Calculated properties

CuKS4Y2 in Cmcm, biaxial ε∥ = +0.5%, (001) plane by r²SCAN → calculated band-gap energy 1.17 eV
Li2SrSnS4 in I-42m, at 2 GPa by PBE+D3 → calculated band-gap energy 2.52 eV [observed: Li2SrSnS4 (I-42m) at ambient pressure: band gap = 3.1 eV (powder, optical absorption edge)]
Hf5Sc in P-62m, 1 GPa by r²SCAN → calculated band-gap energy 0.00 eV
PbHfO3 in R3m, +1% biaxial strain in the (0001) plane by HSE06 → calculated band-gap energy 4.09 eV [observed: unstrained PbHfO3 (perovskite, Pbam): band gap = 3.4 eV (optical measurement)]
ordered Ge0.25Si0.75 in P3m1 by GW (G0W0 from PBE) → calculated band-gap energy 0.84 eV
AlSe2Tl in I4/mcm, biaxial ε∥ = +2.25%, (100) plane by mBJ → calculated band-gap energy 1.14 eV
Heusler Ag2LiSn by rVV10 → calculated band-gap energy 0.00 eV
perovskite potassium magnesium hydride, biaxial ε∥ = -0.75%, (001) plane by HSEsol → calculated band-gap energy 3.50 eV
rutile GeO2 in P42/mnm by HSE06 → calculated band-gap energy 2.71 eV [observed: band gap = 4.68 eV (rutile)]
eitelite C2MgNa2O6 by LDA → calculated band-gap energy 4.43 eV
As2BGa in R3m by HSE06@PBE → calculated band-gap energy 0.84 eV
ordered MoS1.5Se0.5 in P21/m by LDA → calculated band-gap energy 0.73 eV [observed: MoS1.5Se0.5 (alloy, P63/mmc): optical gap = 1.79 eV (1 layer, photoluminescence)]
carbon dioxide in Fd-3m by HSE06 → calculated band-gap energy 6.00 eV
zinc-blende ZnTe by HSE06 → calculated band-gap energy 2.04 eV [observed: band gap = 2.3 eV (300 K)]
ordered Ba0.5Sr0.5Zr0.5Ti0.5O3 in F-43m, +2% biaxial (001) strain at constant perpendicular cell length by GLLB-SC → calculated band-gap energy 4.54 eV
CrN5Ti3Zr in I4mm by HSE06 → calculated band-gap energy 0.00 eV
AlO6ScY2 in R3 by r²SCAN → calculated band-gap energy 5.14 eV
Al2As2GaP in P3m1 by GGA-PBEsol → calculated band-gap energy 1.17 eV
cotunnite-type lead fluoride, biaxial ε∥ = +1%, (010) plane by HSE06@PBE → calculated band-gap energy 5.55 eV [observed: unstrained PbF2 (CaF2 type, Fm-3m): band gap = 5.0 eV (approximate)]
Cu4Ga3O8Sc in P-3m1 by LDA → calculated band-gap energy 0.96 eV
ordered HgS0.5Se0.5 in P3m1, biaxial ε∥ = -3.6%, (0001) plane by LAK → calculated band-gap energy 0.00 eV
cubic cesium germanium iodide by GGA-PBE → calculated band-gap energy 0.39 eV [observed: CsGeI3 (R3m): band gap = 1.74 eV (300 K, band-edge photoluminescence peak)]
zirconium silicate in F-43m by GW (G0W0 from PBEsol) → calculated band-gap energy 7.12 eV [observed: ZrSiO4 (amorphous): band gap = 6.0 eV]
wurtzite tin carbide in P63mc, biaxial ε∥ = +1.5%, (0001) plane by PW91 → calculated band-gap energy 0.69 eV